Calculated properties

According to DFT (PBE), LiSrVS4 in I-4 has a computed VBM–CBM gap of 0.74 eV.
According to r²SCAN+D4, platinum disulfide (PtS$_{2}$) in P2$_{1}$/c, No. 14 has an average volume per atom of 19.9 Å³/atom. Measurements on PtS2 (P-3m1) find a volume of 18.26 Å³/atom (diffraction).
According to r²SCAN+rVV10, HgTl$_{2}$Se$_{4}$ in Cmc2$_{1}$, No. 36 has a formation energy of -0.24 eV atom⁻¹.
At the DFT (r2SCAN) level, RuCoFe$_{2}$Sb$_{8}$ in P2/m, No. 10 shows a formation energy of -0.04 eV atom⁻¹.
At the DFT (r2SCAN) level, Ga$_{2}$InFe$_{3}$Mn$_{6}$ in Imm2, No. 44 shows a total magnetic moment per atom of 0.00 Bohr magnetons per atom.
At the DFT (PBE) level, SnNa$_{2}$Cs$_{2}$Se$_{4}$ in Ibam, No. 72 shows a total magnetic moment per atom of 0.00 Bohr magnetons per atom.
At the r²SCAN+rVV10 level, Al$_{3}$LuSbSe$_{5}$ in P$\bar{3}$1m, No. 162 shows an average volume per atom of 26.7 Å³/atom.
According to r²SCAN+rVV10, Sn$_{2}$CsI$_{5}$ in I4/mcm, No. 140 has an average volume per atom of 40.5 Å³/atom.
According to GW (G0W0@r²SCAN), elpasolite YKCs$_{2}$F$_{6}$ has a computed VBM–CBM gap of 10.69 eV.
At the DFT (r2SCAN) level, BaPbTeO6 in P312 shows a formation energy of -1.65 eV atom⁻¹.
At the DFT (PBE) level, BiMgCs in P6$_{3}$/mmc, No. 194 shows a formation energy of -0.38 eV atom⁻¹.
At the hybrid DFT (HSE06) level, B6S in R-3m shows a computed VBM–CBM gap of 2.07 eV.
According to HSEsol, AlAuSe$_{2}$ in P4$_{2}$/m, No. 84 has an average volume per atom of 28.5 Å³/atom.
At the DFT (r2SCAN) level, Ag$_{2}$TeO$_{6}$ in C2/m, No. 12 shows a density ρ of 6.68 g/cm3, a decomposition energy (negative if stable) of 216 meV/atom, a cohesion energy of 3.10 eV atom⁻¹ and a DOS(E$_{F}$) of 0.24 per eV per atom.
According to DFT (PBE), Na3Ni2SbO6 in C2/m has an average volume per atom of 11.2 Å³/atom.
According to DFT (r2SCAN), Sn$_{2}$VScLi$_{2}$ in P$\bar{3}$m1, No. 164 has an average volume per atom of 18.6 Å³/atom.